First-principles data

According to DFT (r2SCAN), Ba₄SO₃ (Cmce) has an energy of mixing from BaO and BaS in the P63/mmc structure of 113.6 meV/atom. At the EAM (force field) level, a (112̄0)-oriented surface of Cu₆Ag (R3̄) (slab thickness = 10.2 Å) shows a surface energy of 1.3 J/m². At the DFT (PBEsol) level, a (100) thin film of NiPt₃ (about 8 Å thick, with cobalt in place of the outermost nickel) shows a mean distance to the nearest neighbour of 2.629 Å, a height between the outermost atoms of 5.714 Å and a distance from a replaced site to the nearest atom of the rest of the film of 2.578 Å. At the HSE12s level, ordered Hf₀.₅Ti₀.₅F₃ (Fm3̄m) shows a largest spin moment on one atom of 1.669 μB. At the hybrid DFT (HSE06) level, Sc4IrNi2 (R-3m) shows a calculated band gap of 0.0 eV. According to MACE-MPA-0 (machine-learned potential), dibarium silicate (Ba₂SiO₄) (P2₁/m) has a volume of 19 Å³ per atom. When Ba2SiO4 (Pnma) is measured, the volume is 15.84 Å³/atom (diffraction). According to hybrid DFT (HSE06), ordered BaAs₂.₅P₀.₅ (Cm) has a calculated band gap of 1.0 eV. According to DFT (PBEsol), Y2PtSi3 (P6/mmm) has a density of states within about 0.4 eV of the Fermi level of 0.333 states/eV per atom.